Calculated properties

## Cr2I5Br, sheet
r2SCAN meta-GGA results
remark: doubtful
CBM depth below vacuum: 4.36 eV

## (100) Be2CaGe2 surface (P4/nmm), 4.0 Å thick layer
PW91 results
density of states within about 0.2 eV of the Fermi energy: 0.498 states/eV per atom

## Ge3N8Si3 (R3)
DFT-LDA results
calculated widest band gap in the vicinity of the Fermi level: 3.179 eV
calculated electronic gap between occupied and empty levels: 3.179 eV

## AlLaO4Sr (I4mm), nitrogen incorporated on the oxygen sublattice (site 2 of 3), substitution level 1/20
DFT (PBEsol) results
substitution energy E_sub: 5.60 eV

## B1 AlAs
DFT-LDA results
remark: doubtful
density of states within about 0.4 eV of the Fermi energy: 0.351 states/eV per atom

## chalcopyrite ZnSiP2 (I-42d), (110) surface, 7.6 Å film
DFT (PBEsol) results
surface energy per unit area: 0.95 J/m^2

## (100) TiAl3-type Ga3Ta surface, 7.7 Å thick layer
PET-MAD-S 1.6 (machine-learned potential) results
surface energy per unit area: 1.65 J/m^2

## InKTe2 (I4/mcm), lead incorporated on the indium sublattice, substitution level 1/8
DFT-LDA results
remark: doubtful: it includes the strain energy of another functional's geometry
substitution energy E_sub: 0.81 eV

## (0001) ilmenite-type LiNbO3 surface (R-3), 9.4 Å thick layer
DFT (PBEsol) results
IP: 6.75 eV

## AlAsGa3P3 (R3m), neutral phosphorus vacancy (site 3 of 3), 32-atom supercell, elemental reference states
DFT-LDA results
remark: doubtful: it includes the strain energy of another functional's geometry
defect formation enthalpy ΔH_f: 3.35 eV

## W4S7Se (P3m1), Cl substituting for S (site 1 of 7), 1 in 28
DFT (PBE) results
remark: doubtful: it includes the strain energy of another functional's geometry
substitution energy E_sub: 1.67 eV

## AgGe2Na3S6 (P1)
rSCAN results
conduction-band effective mass: 0.37 mₑ

## HfZrSi2O8 (P2)
DFT (PBEsol) results
one-third of the trace of the high-frequency dielectric tensor: 4.058
orientationally averaged refractive index in the long-wavelength limit: 2.014

## LaAlGe, (110) film, about 8 Å thick
DFT (PBEsol) results
density of states within about 0.2 eV of the Fermi energy: 0.500 states/eV per atom

## AlGa2InO6 (R3), neutral antisite gallium on the aluminum sublattice, 40-atom supercell, elemental reference states
DFT (PBEsol) results
defect formation enthalpy ΔH_f: 2.92 eV

## MoRu (P-6m2), (11-20) surface, 6.9 Å film
PET-OMat-S (machine-learned potential) results
surface energy per unit area: 2.58 J/m^2

## Ga2InN3 (P3m1), manganese incorporated on the gallium sublattice (site 1 of 4), substitution level 1/12
SevenNet-l3i5 (machine-learned potential) results
substitution energy E_sub: 1.18 eV

## MoSe3TeW (P3m1), neutral antisite selenium on the tungsten sublattice, 24-atom supercell, elemental reference states
MACE-MPA-0 (machine-learned potential) results
remark: doubtful: it includes the strain energy of another functional's geometry
defect formation enthalpy ΔH_f: 2.98 eV

## (110) AlCo2Cu2 surface (Imm2), 8.3 Å thick layer
EAM (force field) results
surface energy per unit area: 1.55 J/m^2

## (010) CN4Ti5 surface (Immm), 4.3 Å thick layer
DFT (PBE) results
density of states within about 0.2 eV of the Fermi energy: 0.490 states/eV per atom

## SSe7Sn4, atomically thin sheet
r2SCAN meta-GGA results
remark: doubtful
IP: 6.41 eV

## Pb3STe2 (I4/mmm), (100) surface, 4.5 Å film
DFT-LDA results
IP: 4.85 eV

## rutile O2V
DFT (PBE) results
cell volume per atom: 9.9 Å^3/atom
measured: volume = 9.77 Å³/atom (diffraction)

## MgZnO2 (P-4m2)
DFT (PBEsol) results
remark: doubtful: it includes the strain energy of another functional's geometry
mixing energy relative to ZnO and MgO in the F-43m structure: -12.91 meV/atom